Computed values

LiPF$_6$ (lithium hexafluorophosphate) [Fm-3m, #225]
functional: PBE0
calculated smallest valence-to-conduction band separation at the same k-point: 11.14 eV
density: 2.58 g/cm³
energy relative to competing phases: -61 meV/atom
measured: LiPF6 (R-3): density = 2.84 g/cm³

CdInCl$_3$ [Pm-3m, #221]
functional: hybrid DFT (HSE06)
calculated smallest valence-to-conduction band separation at the same k-point: 4.31 eV

KGdGeTe$_4$ [P2$_1$, #4]
functional: r2SCAN+rVV10
calculated smallest valence-to-conduction band separation at the same k-point: 0.93 eV

CsMg$_2$F$_5$ [Imma, #74]
functional: hybrid DFT (HSE06)
calculated smallest valence-to-conduction band separation at the same k-point: 7.09 eV

Cs$_3$Sb$_2$Te$_3$ [R3, #146]
functional: hybrid DFT (HSE06)
calculated smallest valence-to-conduction band separation at the same k-point: 2.18 eV

LiVFeSi [F-43m, #216]
functional: hybrid DFT (HSE06)
calculated smallest valence-to-conduction band separation at the same k-point: 1.76 eV

HP$_2$O$_2$F$_3$ [P2$_1$, #4]
functional: r2SCAN+D4
calculated smallest valence-to-conduction band separation at the same k-point: 6.43 eV

Rb2Fe2O5 [C2/m]
functional: r2SCAN+U
calculated smallest valence-to-conduction band separation at the same k-point: 1.15 eV

LiVMoCl$_6$ [P312, #149]
functional: r2SCAN+U
calculated smallest valence-to-conduction band separation at the same k-point: 2.56 eV

AgF$_2$ (argentic fluoride) [Cmce, #64]
functional: hybrid DFT (HSE06)
calculated smallest valence-to-conduction band separation at the same k-point: 2.74 eV
measured: AgF2 (alpha-AgF2, Pbca): band gap = 2.2 eV (ceramic, spectroscopic ellipsometry)

TiNbF$_8$ [Cmmm, #65]
functional: DFT (r2SCAN)
calculated smallest valence-to-conduction band separation at the same k-point: 0.60 eV

CsKPtTe2 [Cmcm]
functional: hybrid DFT (HSE06)
calculated smallest valence-to-conduction band separation at the same k-point: 0.41 eV

Cs$_2$TiS$_4$ [C222$_1$, #20]
functional: hybrid DFT (HSE06)
calculated smallest valence-to-conduction band separation at the same k-point: 2.16 eV

Au2O(PO4) [P-1]
functional: hybrid DFT (HSE06)
calculated smallest valence-to-conduction band separation at the same k-point: 2.74 eV

Na5Cu3Au2O10 [P-1]
functional: hybrid DFT (HSE06)
calculated smallest valence-to-conduction band separation at the same k-point: 2.38 eV

Rb2KLuBr6 [Pc]
functional: hybrid DFT (HSE06)
calculated smallest valence-to-conduction band separation at the same k-point: 5.79 eV

Dy$_2$CBr$_2$ [P-3m1, #164]
functional: DFT (PBE)
remark: 4f levels left out
calculated smallest valence-to-conduction band separation at the same k-point: 0.87 eV

FeRuO$_4$ [P2$_1$/c, #14]
functional: hybrid DFT (HSE06)
calculated smallest valence-to-conduction band separation at the same k-point: 1.78 eV
density: 5.86 g/cm³

Cs2PdCl4 [P4/mmm]
functional: hybrid DFT (HSE06)
calculated smallest valence-to-conduction band separation at the same k-point: 3.43 eV
density: 3.15 g/cm³
energy relative to competing phases: -37 meV/atom
measured: density = 3.39 g/cm³ (tetragonal)

LuF$_3$ (lutetium(III) fluoride) [P6$_3$/m, #176]
functional: hybrid DFT (HSE06)
calculated smallest valence-to-conduction band separation at the same k-point: 10.60 eV

Bi$_2$MnS$_4$ [C2/m, #12]
functional: r2SCAN+rVV10
calculated smallest valence-to-conduction band separation at the same k-point: 1.46 eV

Cs$_2$GeBr$_6$ [Fm-3m, #225]
functional: hybrid DFT (HSE06)
calculated smallest valence-to-conduction band separation at the same k-point: 1.80 eV

Ba$_2$BC$_3$N$_3$ [P-1, #2]
functional: DFT (r2SCAN)
calculated smallest valence-to-conduction band separation at the same k-point: 2.18 eV

CrVO$_3$ [R-3, #148]
functional: hybrid DFT (HSE06)
calculated smallest valence-to-conduction band separation at the same k-point: 3.03 eV

Bi4Al3I13 [Pm]
functional: r2SCAN+D4
calculated smallest valence-to-conduction band separation at the same k-point: 1.60 eV

LiPbOCl [C2/m, #12]
functional: hybrid DFT (HSE06)
calculated smallest valence-to-conduction band separation at the same k-point: 3.74 eV
density: 5.32 g/cm³
energy relative to competing phases: -2 meV/atom

diaspore-type Fe(OH)F
functional: r2SCAN+U
calculated smallest valence-to-conduction band separation at the same k-point: 2.42 eV

CsRb$_3$(CN$_2$)$_2$ [P-3m1, #164]
functional: hybrid DFT (HSE06)
calculated smallest valence-to-conduction band separation at the same k-point: 3.71 eV

BiAuBr$_6$ [P-1, #2]
functional: r2SCAN+rVV10
calculated smallest valence-to-conduction band separation at the same k-point: 1.18 eV

chalcopyrite copper indium disulfide [I-42d, #122]
functional: hybrid DFT (HSE06)
calculated smallest valence-to-conduction band separation at the same k-point: 1.22 eV
measured: band gap = 1.57 eV

Fr$_2$TaOF$_5$ [P2$_1$/m, #11]
functional: hybrid DFT (HSE06)
calculated smallest valence-to-conduction band separation at the same k-point: 6.73 eV

PbCO$_3$ (lead(II) carbonate) [P2$_1$3, #198]
functional: hybrid DFT (HSE06)
calculated smallest valence-to-conduction band separation at the same k-point: 4.95 eV
measured: PbCO3 (Pnma): band gap = 4.4 eV